Calculated properties

hexagonal V4AuSnC2 (P-6m2) by PBEsol+DMFT → largest lasting moment of a d shell in the paramagnet 0.171 μB, largest instantaneous moment of a d shell 1.825 μB, mass enhancement of the quasiparticles 1.209
GeF4 (I-43m), at 3 GPa by rVV10 → volume 13.4 Å³/atom; vs observed: GeF4 (I-43m) at ambient pressure: volume 16.50 Å³/atom (diffraction)